DFT results

C2SiZr [R3m, #160] | GGA-PBEsol (remark: doubtful) | total (electronic + ionic) dielectric constant 20.7
GeO4Ti [Cmmm, #65], (010) biaxial strain, ε = -0.5% | GGA-PBEsol (remark: doubtful) | total (electronic + ionic) dielectric constant 51.3
ordered Al0.75Ga0.25P [Cm, #8] | GGA-PBEsol | total (electronic + ionic) dielectric constant 11.1
MgCd2Te3 [P3m1] | GGA-PBE (remark: doubtful) | total (electronic + ionic) dielectric constant 10.6
Mg2SeS [P63mc] | GGA-PBEsol | total (electronic + ionic) dielectric constant 7.1
Mg2O3Zn [P-3m1, #164], (0001) biaxial strain, ε = -2.4% | GGA-PBEsol | total (electronic + ionic) dielectric constant 12.4
bismuth sodium titanate [R3, #146] | r²SCAN | total (electronic + ionic) dielectric constant 78.7; vs expt.: Bi0.5Na0.5TiO3 (alloy, perovskite, rhombohedral, R3c): static permittivity 705 (ceramic, 298 K, at 100 kHz, 95% dense, LCR meter)
cesium hexafluorostannate [Fm-3m, #225] | GGA-PBEsol | total (electronic + ionic) dielectric constant 7.2
calcite-type cadmium carbonate | GGA-PBE | total (electronic + ionic) dielectric constant 10.1
ilmenite-type zinc metastannate | GGA-PBEsol | total (electronic + ionic) dielectric constant 14.5
ordered Mo0.25W0.75S2 [R3m, #160], (0001) biaxial strain, ε = -1.5% | PBE+D3(BJ) | total (electronic + ionic) dielectric constant 12.0
ordered Ge0.5Si2.5N4 [I-4, #82], (100) biaxial strain, ε = +3% | r²SCAN | total (electronic + ionic) dielectric constant 9.4
tetragonal GeS2 [I-42d] | LDA | total (electronic + ionic) dielectric constant 10.0
CuILuN [P3m1, #156] | GGA-PBEsol (remark: doubtful) | total (electronic + ionic) dielectric constant 20.7
wurtzite aluminum nitride [P63mc, #186] | GGA-PBEsol | total (electronic + ionic) dielectric constant 8.7; vs expt.: static permittivity 8.5 (wurtzite, approximate)
Al3LuO6 [R3, #146] | GGA-PBEsol | total (electronic + ionic) dielectric constant 12.5
LuGaAl2O6 [R3] | GGA-PBE | total (electronic + ionic) dielectric constant 14.7
rutile germania, uniaxial strain ∥ [001]: +0.75% | GGA-PBEsol | total (electronic + ionic) dielectric constant 13.9; vs expt.: unstrained GeO2 (P42/mnm): static permittivity 14.5 (single crystal, in the basal plane, infrared reflectance)
2H-WSSe [P63mc], +1% biaxial strain in the (0001) plane | PBE+D3(BJ) | total (electronic + ionic) dielectric constant 12.7
CuAu-type Ga0.5In0.5P, +2.4% biaxial strain in (001), no Poisson relaxation | GGA-PBEsol (remark: doubtful) | total (electronic + ionic) dielectric constant 15.4
sodium antimonate [P4/mbm, #127] | GGA-PBEsol | total (electronic + ionic) dielectric constant 16.9
ordered Sc0.6In0.4N [C2/m, #12] | GGA-PBE | total (electronic + ionic) dielectric constant 51.6
Cl3I3InSb [P3, #143], at the lattice parameters of BiSbCl3I3 | PBE+D3(BJ) | total (electronic + ionic) dielectric constant 15.8
PtSnTh [F-43m, #216] | GGA-PBEsol (remark: doubtful) | total (electronic + ionic) dielectric constant 27.8